First-principles data

beta-PbO (Pbcm), at 1 GPa by HSE06+D3 → lattice constant a 5.878 Å, lattice constant b 5.543 Å, lattice constant c 4.690 Å, density 9.700 g/cm³, mean distance to the nearest neighbour 2.218 Å, shortest distance from Pb to its first shell of neighbours 2.218 Å; vs experimental value: PbO (Pbcm): a = 5.489, b = 5.891, c = 4.775 Å (diffraction, on the paper's own axes); PbO (yellow, Pbcm) at ambient pressure: density 9.66 g/cm³
CrCo4Ga3 (P4/mmm), at 16 GPa by HSE06 → density of states within about 0.2 eV of the Fermi level 0.334 states/eV per atom, spin polarisation near the Fermi level 22.25 %, largest spin moment on one atom 1.776 μB
HgAlInSe2Te2 (C2) by MACE-MPA-0+D3(BJ) (machine-learned potential) → formation energy -0.43 eV per atom
V6O (P-31m) by PET-OMat-S (machine-learned potential) → shear modulus (Hill average) 39.53 GPa, Young's modulus (Hill average) 102.1 GPa, elastic constant C11 151.3 GPa, elastic constant C12 57.90 GPa, elastic constant C13 42.16 GPa, elastic constant C33 147.5 GPa
higher manganese silicide Mn4Si7, -0.8% [001] uniaxial strain by r2SCAN (remark: doubtful) → mean electronic relative permittivity 24.81, long-wavelength refractive index (mean over directions) 4.981
Ge7S5Se2 (C2/m) by MACE-MPA-0 (machine-learned potential) (remark: without LO-TO splitting) → highest zone-center phonon 228 cm⁻¹
Zr2Ag2In3Sn (Fmmm) by SevenNet-0 (machine-learned potential) → formation energy -0.22 eV per atom
C12H8AgN5O3 (C2), pressure: 4 GPa by TASK (remark: doubtful) → hole mass (harmonic mean over directions) 4.550 m_e
InFeIr2 (Fm-3m), on the lattice of MgFeIr2 by SOGGA → density of states within about 0.2 eV of the Fermi level 0.809 states/eV per atom, mean Fermi velocity 2.266 10⁵ m/s, spin polarisation near the Fermi level -77.34 %, largest spin moment on one atom 3.052 μB
URuGa5 (P4/mmm), strained +1.2% in shear between [110] and [001] by v2-sregTM (remark: not the ground state; doubtful: the run may have ended in a false, metastable or unconverged electronic or spin state) → magnetic moment 0.27 μB per atom
Ca6HfS8 (Fm-3m), +3% [111] uniaxial strain by SOGGA11-X → calculated band gap 5.06 eV
Ag2SnBiTe4 (Imma), ordered Imma structure with 62% unlike-atom pairs by WC → density of states within about 0.4 eV of the Fermi level 0.421 states/eV per atom
CrNi6Sb (P4/mmm), +1.6% [110] uniaxial strain by PBEsol → magnetic moment 0.30 μB per atom
Ga4AlP2As3 (Imm2), -1.2% (010) biaxial strain by r2SCAN → onset of strong absorption (10 per μm) 2.618 eV, reflectance at 589 nm 32.34 %, refractive index at 589 nm 3.635, refractive index at 193 nm 1.500, extinction coefficient at 193 nm 2.914
C4H10N2O4 (P212121), -1.5% (001) biaxial strain by r²SCAN+D3(BJ) → electron effective mass 3.23 electron masses
VFe2 (Fd-3m) by MACE-MPA-0 (machine-learned potential) → volume 12.1 Å³ per atom
Nb5Sn3C (P63/mcm) by r2SCAN → volume 17.7 Å³ per atom
CuSiPS (R3m) by RPA@r²SCAN → formation energy -0.45 eV per atom
PbSrSn2O6 (P4/mmm), pressure: 6 GPa by r2SCAN → volume 13.1 Å³ per atom
Zr2Co2Cu (Immm) by vdW-DF-cx → density of states within about 0.2 eV of the Fermi level 0.918 states/eV per atom
CoCl3 (cobaltic chloride) (R-3) by rev-vdW-DF2 (remark: doubtful) → lattice constant c 16.74 Å
Ca2HfS2Se2 (I4/mmm) by N12-SX → calculated band gap 0.89 eV
LiAgAl2Sn2Se8 (Imm2) by PBEsol → volume 23.3 Å³ per atom
PuRuB4 (Cmmm), +3% uniaxial strain along [010] by PBEsol (remark: not the ground state) → volume 10.1 Å³ per atom
Nb4Mo (I4/m) by PBEsol+DMFT → largest lasting moment of a d shell in the paramagnet 0.102 μB, largest instantaneous moment of a d shell 1.746 μB, mass enhancement of the quasiparticles 1.111
ScTiP2 (P4/mmm) by HSE06 → calculated band gap 0.00 eV
Au2Bi2ZrO4Se2 (I4/mmm) by HLE17 → electron effective mass 0.24 electron masses
CrAu2 (Pnma), pressure: 6 GPa by TASK → magnetic moment 0.00 μB per atom
CsKBi3 (Fmmm) by r²SCAN+rVV10 → calculated band gap 0.00 eV
SnTiSSe3 (Pm) by rVV10 → volume 24.6 Å³ per atom
Sr3Ca3As4Sb2 (P-62m) by PET-OMAD-S+D3(BJ) (machine-learned potential) → shear modulus (Hill average) 23.10 GPa, Young's modulus (Hill average) 59.24 GPa, elastic constant C11 66.66 GPa, elastic constant C12 34.68 GPa, elastic constant C13 30.33 GPa, elastic constant C33 84.73 GPa
BaCoZnAl (R3m) by LDA → density of states within about 0.2 eV of the Fermi level 0.769 states/eV per atom, mean Fermi velocity 3.263 10⁵ m/s